Formula  Symmetry  System  measured  Functional  Result
Al3BN4  Pm  external pressure of 2 GPa  -  PBE  lattice constant a 4.793 Å; lattice constant b 2.997 Å; lattice constant c 5.209 Å; density 3.280 g/cm³; mean distance to the nearest neighbour 1.736 Å; shortest distance from Al to its first shell of neighbours 1.838 Å
AlGaNAs  P3m1  -  -  PET-OMat-S (machine-learned potential)  volume 17.1 Å³ per atom
wurtzite SiGe  P6_3mc  +1% axial strain in the [1-100] direction  -  PW91  lowest optical phonon at the zone centre (negative if imaginary) 68.99 cm⁻¹
MgCo6Ge6  P6/mmm  +1.2% uniaxial strain along [11-20]  unstrained MgCo6Ge6 (P6/mmm): volume 13.27 Å³/atom (diffraction)  r2SCAN  volume 12.9 Å³ per atom
MnTi2Ca2O8  C2/m  (001) biaxial strain, ε = +1%  -  PET-OMat-S (machine-learned potential)  energy relative to the unstrained cell 1.366 meV/atom; mean in-plane stress, positive in tension 1.759 GPa
AlInPSb  R3m  -  -  PBEsol  volume 27.2 Å³ per atom
hexagonal LiO  P63/mmc  -  -  PBE  static permittivity 10.1
InI (indium(I) iodide)  -  ultrathin sheet  -  HSE06@PBE  theoretical band gap 2.72 eV